formula; space group; system; lab value; functional; result
orthorhombic B4CoFe3; Imm2, #44; -0.5% uniaxial deformation along [100]; -; DFT (PBE); "lattice constant a 2.910 Å; lattice constant b 2.948 Å; lattice constant c 14.86 Å; density 7.026 g/cm³; mean distance to the nearest neighbour 1.961 Å; shortest distance from B to its first shell of neighbours 1.797 Å"
CsSrCl3; Cmcm; -; -; DFT (PBEsol); "lattice constant a 4.301 Å; lattice constant b 14.26 Å; lattice constant c 10.77 Å; density 3.285 g/cm³; mean distance to the nearest neighbour 2.970 Å; shortest distance from Cl to its first shell of neighbours 2.834 Å"
SnSiGe2; P3m1; P3m1 order with 33% unlike pairs; -; DFT (PBE); "lattice constant a 4.177 Å; lattice constant c 20.49 Å; density 4.698 g/cm³; mean distance to the nearest neighbour 2.501 Å"
trigonal ordered Sc0.5In0.5N; P3m1, #156; under biaxial strain of +2.4% in the (0001) plane; -; DFT (PBE); "lattice constant a 3.651 Å; lattice constant c 5.382 Å; density 5.020 g/cm³; mean distance to the nearest neighbour 2.144 Å; shortest distance from Sc to its first shell of neighbours 2.114 Å; longest distance from Sc to its first shell of neighbours 2.155 Å"
hexagonal Cl3CsCu; P6_3/mmc, #194; -; a = 7.229, c = 6.149 Å (α, single crystal, 470 K, X-ray diffraction); DFT (PBEsol); "lattice constant a 7.021 Å; lattice constant c 5.870 Å; density 4.013 g/cm³; mean distance to the nearest neighbour 2.636 Å"
triclinic La2NiO6Si; P-1, #2; -; -; DFT (PBE); "lattice constant a 5.406 Å; lattice constant b 5.412 Å; lattice constant c 5.438 Å; density 6.737 g/cm³; mean distance to the nearest neighbour 1.961 Å"
spinel Ni3S4; -; -; a = 9.48 Å, density 4.7458 g/cm³ (300 K); r2SCAN meta-GGA; "lattice constant a 9.392 Å; density 4.880 g/cm³; mean distance to the nearest neighbour 2.197 Å; shortest distance from S to its first shell of neighbours 2.167 Å; longest distance from S to its first shell of neighbours 2.273 Å"
trigonal Cs3O8V2Y; P-3m1, #164; -; -; PBE+U; "lattice constant a 6.166 Å; lattice constant c 8.487 Å"
monoclinic GeN2OSi; P2_1, #4; under biaxial strain of -1% in the (100) plane; -; DFT (PBEsol); "lattice constant a 5.391 Å; lattice constant b 4.938 Å; lattice constant c 5.336 Å; density 3.779 g/cm³; mean distance to the nearest neighbour 1.696 Å; shortest distance from N to its first shell of neighbours 1.723 Å"
HfTi3Si4; P21/m; -; -; DFT (PBE); "lattice constant a 6.648 Å; lattice constant b 3.684 Å; lattice constant c 10.17 Å; density 5.791 g/cm³; mean distance to the nearest neighbour 2.511 Å; β of the conventional cell 90.52 °"
orthorhombic O5RuW; Amm2, #38; -; -; DFT (PBEsol); "lattice constant a 3.737 Å; lattice constant b 3.900 Å; lattice constant c 12.30 Å; density 6.761 g/cm³; mean distance to the nearest neighbour 1.880 Å; shortest distance from Ru to its first shell of neighbours 1.869 Å"
orthorhombic Ni2Pd3PtSi3; Amm2, #38; -; -; DFT (PBEsol); "lattice constant a 3.521 Å; lattice constant b 10.58 Å; lattice constant c 6.273 Å; density 10.18 g/cm³; mean distance to the nearest neighbour 2.358 Å; shortest distance from Pt to its first shell of neighbours 2.376 Å"
orthorhombic NiPtSi2; Pmn2_1, #31; +2.25% uniaxial deformation along [010]; -; DFT (PBE); "lattice constant a 3.476 Å; lattice constant b 5.525 Å; lattice constant c 5.819 Å; density 9.210 g/cm³; mean distance to the nearest neighbour 2.368 Å; shortest distance from Ni to its first shell of neighbours 2.365 Å"
tetragonal IrPt3; P4/mmm, #123; -; -; DFT (PBE); "lattice constant a 2.793 Å; lattice constant c 7.870 Å; density 21.03 g/cm³; mean distance to the nearest neighbour 2.755 Å; shortest distance from Pt to its first shell of neighbours 2.743 Å; longest distance from Pt to its first shell of neighbours 2.834 Å"
A15 Nb3Os; -; -; a = 5.136 Å (arc-melted, annealed and quenched), density 11.59 g/cm³; DFT (PBE); "lattice constant a 5.154 Å; density 11.38 g/cm³; mean distance to the nearest neighbour 2.653 Å"
paraelectric LiNbO3; -; under biaxial strain of +1% in the (0001) plane; "unstrained LiNbO3 (R-3c): a = 5.138, c = 13.499 Å (diffraction); unstrained LiNbO3 (R3c): density 4.64 g/cm³ (298 K)"; DFT (PBE); "lattice constant a 5.274 Å; lattice constant c 13.69 Å; density 4.468 g/cm³; mean distance to the nearest neighbour 2.004 Å; shortest distance from Li to its first shell of neighbours 2.023 Å; longest distance from Li to its first shell of neighbours 2.023 Å"